At the LDA level, the (0001) surface plane of IrMn3 (P6_3/mmc) (6.0 Å slab) (remark: doubtful) shows a calculated band gap of 0.00 eV. Measurements on bulk IrMn3 (L12 (AuCu3 type), Pm-3m) find a band gap of 0 eV (metallic, no gap). According to r2SCAN, chalcopyrite silver aluminum sulfide has a calculated band gap of 2.48 eV. In the lab, AgAlS2 (I-42d) shows a band gap of 3.19 eV (single crystal, 300 K, thermoreflectance). According to HSE06, the (1 1 0) surface plane of zinc blende mercury selenide (F-43m) (4.3 Å slab) has a calculated band gap of 1.91 eV. Measurements on bulk HgSe (F-43m) find a band gap of 0.0 eV (zero-gap material). According to HSE06, bismuth telluride (R-3m) has a calculated band gap of 0.56 eV. When it is measured, the band gap is 0.15 eV (rhombohedral tetradymite, spectroscopy). According to HSE03, a two-dimensional (2D) nanosheet of SeTeW (P6_3mc) (3-layer-thick film) has a calculated band gap of 0.23 eV. According to PBE, ordered K0.75Na0.25In0.5Al0.5 (P-4m2) has a calculated band gap of 0.00 eV. At the LDA level, a two-dimensional (2D) nanosheet of SSe5Sn2Ti (Cm) (2-layer-thick film) shows a calculated band gap of 0.00 eV. According to PBE+D3, the (1 0 0) surface plane of AlGaInN3 (P2_1) (14.7 Å slab) has a calculated band gap of 1.47 eV. At the HSE06@PBE level, a two-dimensional (2D) nanosheet of silver nitrite (Imm2) (2-layer-thick film) shows a calculated band gap of 2.65 eV. At the HSE03 level, the (11-20) surface plane of magnesium tin nitride (P3m1) (5.2 Å slab) shows a calculated band gap of 0.88 eV. In experiments on bulk MgSnN2 (alloy, Fm-3m), the band gap is 2.3 eV. According to PBE, a two-dimensional (2D) nanosheet of ordered W0.5Mo0.5Se2 has a calculated band gap of 1.46 eV. At the HSE06@PBE level, the (1 1 0) surface plane of tetragonal barium peroxide (13.3 Å slab) (remark: doubtful: the cell, or its vacuum, may be too small for this result) shows a calculated band gap of 3.76 eV. At the r2SCAN level, the (11-20) surface of LaNiSnH2 (P63/mmc) (6.7 Å film) shows a calculated band gap of 0.00 eV. At the HSE06@PBE level, the (0 0 1) surface plane of Ge2Si (Cmcm) (16.4 Å layer with hydrogen surface passivation) shows a calculated band gap of 0.82 eV. According to HSE06, ordered AsSbSe0.5Te2.5 (Pm) (remark: doubtful: the step to a band edge, which was taken from another method's bands, may not hold here) has a calculated band gap of 0.39 eV. According to LDA, the (0001) surface plane of hexagonal tungsten disilicide (13.3 Å slab) has a calculated band gap of 0.00 eV. When WSi2 (hexagonal, P6222) is measured, the band gap is 0.4 eV (film, from temperature dependence of resistivity, resistivity versus temperature).